Experiment gives RuSe2 (Pa-3) a volume of 17.42 Å³/atom (diffraction). LDA gives cubic ruthenium diselenide a V/N of 17.4 A^3/atom.

SevenNet-l3i5 (machine-learned potential) predicts that ZnInGaTe4 in I-4 has a formation energy per atom of -0.40 eV/atom.

PBE0@PBE predicts that CdZnSnGeO6 in R3 has a theoretical E_gap of 3.59 eV.

WC predicts that HfZrN2 in P-6m2 (remark: doubtful: it includes the strain energy of another functional's geometry) has a formation energy per atom of -2.12 eV/atom.

RPBE predicts that a (110) slab of Li4NH (lithium nitride hydride) in I41/a (t_film = 8.5 Å) has an electron affinity χ of 1.21 eV.

PBEsol predicts that the Mn_As^× defect in SrMn2As2 in P-3m1 (30-site supercell) (remark: not the ground state; doubtful) has an average displacement of first-nearest-neighbor atoms away from the defect site of -0.063 angstrom and a maximum change in position of a host atom of 0.103 angstrom.

PBEsol predicts that Si2GeO6 in C222 (remark: doubtful: it includes the strain energy of another functional's geometry) has a formation energy referenced to the P6422 phases of SiO2 and GeO2 of 4.036 meV atom⁻¹.

PET-MAD-S 1.6 (machine-learned potential) predicts that ordered W0.5Mo0.5 in Cmmm has a formation energy per atom of -0.01 eV/atom.